First-principles data

When a (010) slab of monoclinic SnGe$_{5}$ [P2$_{1}$/m] (4.1 Å film, hydrogen-capped) is calculated with vdW-DF2, the conduction band minimum below the vacuum level is 3.72 eV.

When a (11$\bar{2}$0) slab of trigonal In$_{4}$P$_{2}$AsSb [P3m1] (8.6 Å film) is calculated with vdW-DF2, the conduction band minimum below the vacuum level is 4.41 eV.

We ran r2SCAN meta-GGA on a (10$\bar{1}$0) slab of BiSrNa (about 7 Å thick (on the ordered crystal's own axes)) and found that its conduction band minimum below the vacuum level is 2.72 eV.

When a 2D sheet of Pt$_{3}$MnO$_{8}$ is calculated with EV93, the conduction band minimum below the vacuum level is 5.28 eV.

When the (010) surface of MgCdHgTe3 [Cm] (9.2 Å film) is calculated with DFT-LDA, the conduction band minimum below the vacuum level is 4.18 eV.

We ran DFT (PBEsol) on a (100) slab of orthorhombic TlLu$_{2}$F$_{7}$ [Cmmm] (3.4 Å film) and found that its conduction band minimum below the vacuum level is 3.10 eV.

When a (11$\bar{2}$0) slab of trigonal OsCrTlO$_{6}$ [P312] (10.2 Å film) is calculated with HSE06 hybrid DFT, the conduction band minimum below the vacuum level is 6.14 eV.

We ran HSE06 hybrid DFT on a (001) slab of tetragonal InAuTe$_{2}$ [I$\bar{4}$2m] (13.8 Å film) and found that its conduction band minimum below the vacuum level is 3.98 eV.

When a (11$\bar{2}$0) slab of trigonal ZnBeTe$_{2}$ [P3m1] (4.1 Å film) is calculated with HSE12s, the conduction band minimum below the vacuum level is 2.69 eV.

When a (010) slab of orthorhombic Ag$_{3}$BrI$_{2}$ [Imm2] (13.5 Å film) is calculated with HSEsol, the conduction band minimum below the vacuum level is 4.03 eV.

When a (11$\bar{2}$0) slab of trigonal InMnCsCl$_{6}$ [P312] (9.8 Å film) is calculated with HSE06 hybrid DFT, the conduction band minimum below the vacuum level is 3.45 eV.

We ran r2SCAN meta-GGA on a (010) slab of monoclinic Cr$_{2}$Ag$_{2}$SiS$_{6}$ [C2/m] (10.2 Å film) (remark: not the ground state) and found that its conduction band minimum below the vacuum level is 4.52 eV.

When a sheet of YHBrI [P63mc] (2 layers) is calculated with mTASK (remark: doubtful), the conduction band minimum below the vacuum level is 1.60 eV.

We ran DFT (PBEsol) on the (11-20) surface of GeS [R3m] (11.3 Å film) and found that its conduction band minimum below the vacuum level is 4.08 eV. Experiment gives GeS (Pnma) an electron affinity of 4.11 eV (photoemission ionisation energy minus band gap).

When the (11-20) surface of KCuSe [P63/mmc] (6.2 Å film) is calculated with DFT (PBEsol), the conduction band minimum below the vacuum level is 2.55 eV.

We ran HSE06 hybrid DFT on a (010) slab of double perovskite MnCoY$_{2}$O$_{6}$ (5.6 Å film) and found that its conduction band minimum below the vacuum level is 4.29 eV.

We ran HSE06 hybrid DFT on substitutional Mo on the W site (Mo$_{W}$) (6-fold site) in a sheet of WSTe (1 in 12) and found that its conduction band minimum below the vacuum level is 3.65 eV.

When a (010) slab of InCaBr$_{3}$ (about 14 Å thick, with Li for the outermost In) is calculated with HISS+SOC, the conduction band minimum below the vacuum level is 2.48 eV.

We ran PBEsol+D3 on a 2D sheet of trigonal La$_{2}$GeI$_{2}$ [P$\bar{3}$m1] (3 layers) and found that its conduction band minimum below the vacuum level is 4.57 eV.

We ran BEEF-vdW on a (11$\bar{2}$0) slab of trigonal Cd$_{2}$RaP$_{2}$ [P$\bar{3}$m1] (11.0 Å film) and found that its conduction band minimum below the vacuum level is 3.53 eV.

When a 2D sheet of GaIn$_{5}$TeSe$_{5}$ is calculated with HSE12 (remark: doubtful), the conduction band minimum below the vacuum level is 3.90 eV.

When the (110) surface of CsRb4Br5 [I4/mmm] (10.4 Å film) is calculated with r2SCAN meta-GGA, the conduction band minimum below the vacuum level is 1.10 eV.

We ran HISS on a neutral missing P atom (v$_{P}$) in a sheet of ZnPS$_{3}$ (30-atom cell) (remark: doubtful) and found that its conduction band minimum below the vacuum level is 4.62 eV.

When a (010) slab of monoclinic LuO$_{2}$ [C2/m] (7.1 Å film) is calculated with DFT-LDA, the conduction band minimum below the vacuum level is 2.16 eV.